| formula | space group | system | theory | remark | result | expt. |
|---|---|---|---|---|---|---|
| trigonal Be1 Se2 Te1 Zn2 | P3m1 | - | BEEF-vdW | - | volume per atom 23.7 A^3/atom | - |
| MoAl | Cmcm | - | r2SCAN+SOC | - | density of states N(E) averaged over approximately EF ± 0.2 eV 0.673 states/eV per atom; ⟨vF⟩ 3.744 10⁵ m/s | - |
| trigonal C2 P2 Ti3 V1 | P3m1 | - | PET-OMAD-S (machine-learned potential) | - | elastic constant C44 198.2 GPa; isotropic Poisson ratio (VRH) 0.221; aggregate compressional wave velocity VP 8.757 km/s; transverse wave speed cT in a polycrystalline solid 5.241 km/s; Debye temperature from elastic wave velocities 758.3 K | - |
| cubic As3 Sc4 Se1 | Pm-3m | - | r²SCAN | without LO-TO splitting | highest phonon wavenumber at q = 0 (without LO–TO splitting) 246 1/cm | - |
| hexagonal MoSi2 | - | ε_biax = +2.4% in the (10-10) plane, all other strains zero | PET-OMat-S+D3(BJ) (machine-learned potential) | without LO-TO splitting | highest phonon wavenumber at q = 0 (without LO–TO splitting) 396 1/cm | unstrained MoSi2 (I4/mmm): highest zone-centre phonon = 440 cm⁻¹ (Raman scattering) |
| zinc-blende GaN | F-43m | shear strain of +4.5% between the [110] and [001] directions | PBEsol+D3(BJ) | without LO-TO splitting | highest phonon wavenumber at q = 0 (without LO–TO splitting) 561 1/cm | unstrained GaN (F-43m): highest zone-centre phonon = 552 cm⁻¹ |
| rhombohedral La2 Mg1 O6 Sn1 | R-3 | uniaxially strained by +2.4% along [0001], zero transverse strain | r²SCAN | - | mean nearest-neighbour (NN) spacing 2.129 Å; d_min(La–first shell) 2.381 Å; d_max from La to its first coordination shell 2.381 Å | - |
| trigonal Au2 Cu1 Pt3 | P-3m1 | -0.5% [1-100] uniaxial strain | EAM (force field) | - | lowest q = 0 optical phonon frequency ν_opt (minus sign if imaginary) 30.02 1/cm | - |
| InGa4AsBi4 | R3m | - | GGA-PBEsol | without LO-TO splitting | highest phonon wavenumber at q = 0 (without LO–TO splitting) 228 1/cm | - |
| alarsite (AlAsO4) | - | (0001) plane strained biaxially by -0.75% | PET-OMat-S (machine-learned potential) | - | lowest q = 0 optical phonon frequency ν_opt (minus sign if imaginary) 50.00 1/cm | - |
| rhombohedral Cl6 Cr1 W1 | R-3 | - | HSE | not the ground state; doubtful: it includes the strain energy of another functional's geometry | E_f -0.97 eV/atom | - |
| tetragonal Sn2 Y3 Zr1 | P-4m2 | - | HSE | - | density of states N(E) averaged over approximately EF ± 0.2 eV 0.688 states/eV per atom | - |